Simulation summary

We ran PET-OMat-S (machine-learned potential) on 1:2 ordered perovskite Ba₃CoNb₂O₉ (+4.5% shear strain between [0001] and [11-20]) and found that its strain energy is 4.735 meV per atom and its τ_shear is 2.409 GPa. We ran PET-OMAD-S (machine-learned potential) on YScTl₂Se₄ in P2/m and found that its V/N is 26 Å3/atom. When Ti₄C₂PSe in P6̄m2 is calculated with DFT (PBEsol), the B0 is 189 GPa. We ran WC on Pd2CoIn in P4/mmm and found that its net spin moment is 0.5 μB/atom. We ran MACE-MPA-0+D3(BJ) (machine-learned potential) on Sc₂O₃ in R3̄c and found that its V/N is 12 Å3/atom. In experiments on Sc2O3 (Ia-3), the volume is 11.89 Å³/atom (296 K, diffraction). When γ-Li₃PO₄ (+3% biaxial strain in the (010) plane) is calculated with DFT (r2SCAN), the distance from oxygen to the furthest atom in its first coordination sphere is 1.550 angstrom and the out-of-plane strain normal to (010) is -2.361 %. We ran DFT (PBEsol) on Tl₃AsS₃ in R3m (+1.6% biaxial strain in the (0001) plane, other dimensions held) (remark: without LO-TO splitting) and found that its highest Γ-point phonon frequency is 342 cm^-1. As measured, unstrained Tl3AsS3 (R3m) has a highest zone-centre phonon of 357 cm⁻¹ (powder, 77 K, infrared absorption). When BeNa₂SiTeSe₃ in P1 is calculated with PET-MAD-S 1.6 (machine-learned potential), the B0 is 32 GPa. When U₂RuGa₈ in P4/mmm is calculated with mBEEF (remark: not the ground state; doubtful), the largest single-site spin moment (m_max) is 2.028 μ_B. When Hg4S3Se in P-4m2 is calculated with B3PW91, the computed minimum direct band gap is 0.518 eV. When Ag₂MnSiS₄ in I4̄2m (spins parallel) is calculated with B3LYP, the net spin moment is 0.6 μB/atom. We ran r²SCAN+rVV10 on HfZrVTe₆ in Cm and found that its net spin moment is 0.2 μB/atom. We ran DFT (PBEsol) on GeMoF₆ in R3̄ and found that its B0 is 10 GPa. When Co₆Li₂CdSi₃ in Cmmm (on the lattice of Co6Zn2CdSi3) is calculated with DFT (r2SCAN), the computed bandgap energy is 0.0 eV. When Ir₃Al₃Si in R3̄m is calculated with PBEsol+SOC, the density of states within about 0.2 eV of the Fermi energy is 0.452 states/eV per atom. When Au₃Ni₄ in C2/m (spins ferromagnetic) is calculated with DFT (PBEsol), the formation energy from the elements is 0.1 eV per atom.